DFT results

[PET-OMat-S (machine-learned potential)] magnesium zinc oxide MgZn3O4 (space group Pmm2): lattice thermal conductivity at 300 K, averaged over x, y and z = 29.33 W m⁻¹ K⁻¹, Tr(κL)/3 at 300 K with zero isotopic mass variance = 31.26 W m⁻¹ K⁻¹
[r2SCAN meta-GGA] Ca2InSbO6 (space group C2/m), +0.8% isotropic strain within the (100) plane: V/N = 12.8 Å^3/atom
[DFT (PBEsol)] palladium copper antimonide PdCu4Sb (space group F-43m), at a pressure of 4 GPa (remark: without LO-TO splitting): highest Γ-point phonon frequency = 354 cm^-1
[DFT (PBEsol)] InGa2AlSb4 (space group R3m): lowest ω_opt(Γ) (< 0 if imaginary) = 30.53 cm^-1
[DFT (PBEsol)] Ca2Os2SiGeC (space group Cm): longitudinal wave velocity of the polycrystalline aggregate = 4.849 km s⁻¹, S-wave velocity of the polycrystalline material = 2.772 km s⁻¹, Debye temperature from elastic constants = 353.9 K
[DFT (PBEsol)] BaIrNiAu (space group R3m) (remark: without LO-TO splitting): highest Γ-point phonon frequency = 206 cm^-1
[rVV10] Cd2STe (space group R-3m), at a pressure of 2 GPa: lowest ω_opt(Γ) (< 0 if imaginary) = 57.08 cm^-1
[HSE06 hybrid DFT] MoNi4 intermetallic (space group I4/m), -3% isotropic strain within the (001) plane: V/N = 11.0 Å^3/atom; vs measured: unstrained MoNi4 (I4/m): volume 11.66 Å³/atom (diffraction)
[LAK] AgHgSbO4 (space group I-4): DOS within ~0.2 eV of EF = 0.101 states/eV per atom
[HSE06 hybrid DFT] HfNb2Al (space group P4/mmm): elastic stiffness constant C13 = 86.00 GPa, elastic stiffness constant C33 = 228.2 GPa, elastic stiffness constant C44 = 79.67 GPa, Poisson's ratio (Hill) = 0.270
[PBEsol+DMFT] SbCoF6 (space group R-3): largest long-lived d-shell local moment in the paramagnetic state = 2.855 Bohr magnetons, largest instantaneous d-shell magnetic moment = 2.885 Bohr magnetons
[HSE06+D3(BJ)] Tl2O2ClI (space group Pmm2): calculated band gap = 0.57 eV
[PET-MAD-S 1.6+D3(BJ) (machine-learned potential)] lithium tantalum oxide Li7TaO6 (space group R3), uniaxially strained by -1.2% along [0001]: V/N = 8.9 Å^3/atom
[HSE03] hafnium tin bismuth antimonide Hf2SnBiSb2 (space group Cm): DOS within ~0.4 eV of EF = 0.324 states/eV per atom, ΔH_mix relative to Hf2SnSb3 (P-4m2) and Hf2SnBi3 (P-4m2) = 14.97 meV per atom
[GFN1-xTB (tight binding)] Al5As4Sb (space group R3m) (remark: without LO-TO splitting): highest Γ-point phonon frequency = 408 cm^-1
[HSE06 hybrid DFT] Pb4S3SeTe4 (space group P3m1): calculated band gap = 0.00 eV
[AM05] NaAlPH (space group P63mc), at a pressure of 2.5 GPa: calculated band gap = 2.14 eV
[DFT (PBEsol)] Mo6SnPt (space group Pm-3): ΔHf = -0.07 eV atom⁻¹
[r2SCAN meta-GGA] SnGe2Si5 (space group Pmm2): lowest ω_opt(Γ) (< 0 if imaginary) = 74.64 cm^-1
[HSE06 hybrid DFT] tantalum molybdenum silicide Ta3MoSi2 (space group Fmm2): calculated band gap = 0.00 eV
[PET-OMAD-S (machine-learned potential)] orthorhombic MgSiN2, +0.75% isotropic strain within the (100) plane: E_strain = 1.273 meV per atom, avg. in-plane stress (+ = tension) = 2.514 GPa
[DFT-LDA] Zr2Si2TeSe (space group P4mm): DOS within ~0.2 eV of EF = 0.154 states/eV per atom
[HSE06 hybrid DFT] calcium indium oxide Ca2In2O5 (space group I-42m): calculated band gap = 2.78 eV
[HSE06 hybrid DFT] Fe2CoGe (space group P4/mmm), +1% biaxial strain in the (100) plane, other dimensions held: DOS within ~0.2 eV of EF = 0.275 states/eV per atom, spin polarization near the Fermi level = -14.39 %, maximum atom-resolved spin moment = 3.232 Bohr magnetons, E_strain = 2.467 meV per atom, avg. in-plane stress (+ = tension) = 3.067 GPa